* matlockite-type YOCl, under biaxial strain of +4.5% in the (110) plane, other dimensions fixed: GGA-PBEsol theoretical bandgap 4.67 eV
* Ca4PNbS8 [C2/m]: HSE theoretical bandgap 0.00 eV
* monoclinic Sn₂Ge₃S₂Te₃ [Cm]: SCAN theoretical bandgap 0.56 eV
* HfO2 [Pca21], +2% uniaxial strain along [100]: GGA-PBE theoretical bandgap 4.40 eV [lab value: unstrained HfO2 (amorphous): band gap = 5.7 eV (electron energy loss spectroscopy)]
* wurtzite GaN, +2% isotropic strain within the (0001) plane: GW (G0W0 from PBE) theoretical bandgap 2.48 eV [lab value: unstrained GaN (P63mc): band gap = 3.34 eV]
* Pb2ZrTiO6 [P4/mmm], at 5 GPa, started as P4/mmm: HSE theoretical bandgap 3.35 eV
* rhombohedral ordered Bi₂S₁.₅Te₁.₅ [R3m], +3% isotropic strain within the (001) plane: PBE+D3(BJ) theoretical bandgap 0.22 eV [lab value: unstrained Bi2S1.5Te1.5 (alloy, R-3m): band gap = 0.2 eV (ARPES at 10-80 K)]
* tetragonal ordered Ge₀.₁Si₀.₉ [I-4m2]: GGA-PBEsol theoretical bandgap 0.41 eV
* Co2PtPdSi2 [P-4m2], +3% uniaxial strain along [001]: r²SCAN theoretical bandgap 0.00 eV
* monoclinic SnPbGe₂Se₄ [Pm], +2.25% isotropic strain within the (001) plane: GW (G0W0 from PBE) theoretical bandgap 1.00 eV
* rhombohedral ordered Ga₀.₅Al₀.₅N [R3m], under biaxial strain of +3% in the (0001) plane, other dimensions fixed: GGA-PBE theoretical bandgap 2.11 eV
* In2AsSb [P-4m2], -0.75% biaxial strain in the (100) plane: SCAN theoretical bandgap 0.00 eV [lab value: InAs0.50Sb0.50 (alloy, zinc blende, F-43m): band gap = 0.11 eV (film, 5 K, magneto-infrared transmission)]
* TaVCN [P4/mmm]: revPBE theoretical bandgap 0.00 eV
* orthorhombic BN [Fmm2]: HSE06@PBE theoretical bandgap 4.61 eV [lab value: BN (hexagonal layered, P63/mmc): band gap = 6.08 eV (two-photon excitation spectroscopy)]
* trigonal Ge₂AsScO₅ [P3m1]: LDA theoretical bandgap 0.00 eV
* rhombohedral Ga₇P₂As₅ [R3m]: LDA theoretical bandgap 0.52 eV
* orthorhombic Ta-W compound Ta₂W₃ [Fmmm]: GGA-PBE theoretical bandgap 0.00 eV
* rhombohedral BiAlO3 [R3c], +2.4% uniaxial strain along [0001]: vdW-DF2 theoretical bandgap 3.04 eV
* trigonal WVS₃Te [P3m1]: r²SCAN theoretical bandgap 0.00 eV
* wurtzite CdTe [P63mc]: HSEsol theoretical bandgap 1.36 eV [lab value: CdTe (wurtzite, P63mc): band gap = 1.53 eV (nanostructure, micro-photoluminescence)]
* orthorhombic molybdenum rhenium sulfide (Mo₃ReS₈) [Pmm2], +1% isotropic strain within the (010) plane: PBE+D3(BJ) theoretical bandgap 0.00 eV
* trigonal RbAu₃PI [P3m1], applied [11-20]–[0001] shear of +4.5%: HSE theoretical bandgap 0.64 eV
* tetragonal Sr₂MgWO₆, [001] axis strained by +1.6%, remaining dimensions unchanged: HSE06@PBE theoretical bandgap 4.85 eV [lab value: unstrained Sr2MgWO6 (I4/m): optical gap = 3.6 eV (at room temperature, from the onset of optical absorption)]
* tetragonal PbTiO₃ [P4mm], -1.6% [110] uniaxial strain: GGA-PBE theoretical bandgap 1.75 eV
* monoclinic ordered Ge₀.₅Sn₂.₅N₄ [Pm]: HSE theoretical bandgap 1.70 eV
* monoclinic magnesium cadmium zinc telluride (MgCd₂ZnTe₄) [Pm], pressure: 3 GPa: AM05 theoretical bandgap 1.14 eV
* cubic Au-Ag-In compound AuAgIn [F-43m]: RPBE theoretical bandgap 0.00 eV
* monoclinic sodium tin oxide (Na₄SnO₃) [Cc], -2.4% isotropic strain within the (100) plane: PBEsol+D3(BJ) theoretical bandgap 1.90 eV
* trigonal AlBN₂ [P3m1]: r²SCAN theoretical bandgap 4.88 eV
* trigonal Sn₂Si₃C₄Ge [P3m1]: GGA-PBEsol theoretical bandgap 0.00 eV
* trigonal yttrium bromide (YBr) [P-3m1]: LDA+SOC theoretical bandgap 0.00 eV
* tetragonal cesium lithium indium chloride (Cs₂LiInCl₄) [P4mm], at the lattice parameters of Cs₂LiAgCl₄: HSE theoretical bandgap 3.14 eV